First-principles data

AgAu3O2 (No. 166) by TPSS → reciprocal of the direction-averaged inverse hole effective mass 0.352 m₀
Ag3AuCu2Sn2 (Amm2), -1.5% biaxial strain in the (001) plane by rSCAN (remark: doubtful) → total energy per atom referenced to zero strain 1.985 meV atom⁻¹
Co2Ni2Al3 (No. 166) by PBEsol (remark: doubtful) → net magnetization 0.45 μ_B/atom
RuIrCo (P3m1), -1% uniaxial strain along [11-20] by PET-OMat-S (machine-learned potential) → total energy per atom referenced to zero strain 1.777 meV atom⁻¹, applied uniaxial stress (σ > 0 for tension) -4.408 GPa
AuTlTe2 (No. 119), (001) in-plane biaxial strain of -2.25%, no out-of-plane cell relaxation by revPBE → DOS within ~0.2 eV of E_F 0.453 states/eV per atom, average v_F 7.029 10⁵ m/s
Nb2MnCoSb2 (No. 160), [11-20] axis strained uniaxially by -3% by PBE → total energy per atom referenced to zero strain 9.588 meV atom⁻¹, applied uniaxial stress (σ > 0 for tension) -5.673 GPa
ordered In0.5Ga0.5S0.25Se0.75 (No. 156) by HSE06@PBE → calculated band-gap energy 1.27 eV
Mn6FeNi7 (P4/mmm), -3% biaxial strain in the (001) plane by PBE → a 2.842 Å, c-axis lattice parameter 21.35 Å, D_calc 7.666 g/cm³, average nearest-neighbour interatomic distance 2.520 Å, d_min(Fe–first shell) 2.493 Å, maximum first-shell Fe–neighbour separation r_max 2.493 Å
2H-tungsten disulfide (No. 194) by r2SCAN (remark: doubtful: it includes the strain energy of another functional's geometry) → formation energy per atom -0.94 eV atom⁻¹ [measured: formation enthalpy -259.4 kJ/mol (hexagonal, 298 K)]
PtPdSi2 (No. 11), [100] axis strained uniaxially by -1% by PW91 → DOS within ~0.2 eV of E_F 0.235 states/eV per atom
M'-LuTaO4 (P2/c), +2% biaxial strain in the (001) plane by PBEsol → a 5.158 Å, unit-cell parameter b 5.494 Å, c-axis lattice parameter 5.165 Å, D_calc 9.583 g/cm³, average nearest-neighbour interatomic distance 1.976 Å, d_min(Lu–first shell) 2.220 Å [measured: LuTaO4 (M'-type fergusonite, P2/a, P2/c): a = 5.237, b = 5.424, c = 5.058 Å (ceramic, P2/a setting, powder XRD, on the paper's own axes); unstrained LuTaO4 (phase not stated): density 9.75 g/cm³]
AgFeC2O6 (No. 148), [0001] axis strained uniaxially by -2% by PBE (remark: not the ground state) → mean transverse strain ε_trans 0.415 %
silica (No. 56), +1% biaxial strain parallel to (100) by r2SCAN (remark: doubtful) → reciprocal of the direction-averaged inverse hole effective mass 2.412 m₀
Cs6OBr4 (No. 167) by PBEsol → average electron effective mass 0.36 m₀
HfTa2NbN4 (No. 156) by PBE → formation energy per atom -0.87 eV atom⁻¹
nickel monoaluminide (No. 221), lattice fixed to that of PdAl by PBEsol → DOS within ~0.2 eV of E_F 0.503 states/eV per atom, average v_F 6.592 10⁵ m/s, maximum site-projected spin moment 0.000 Bohr magnetons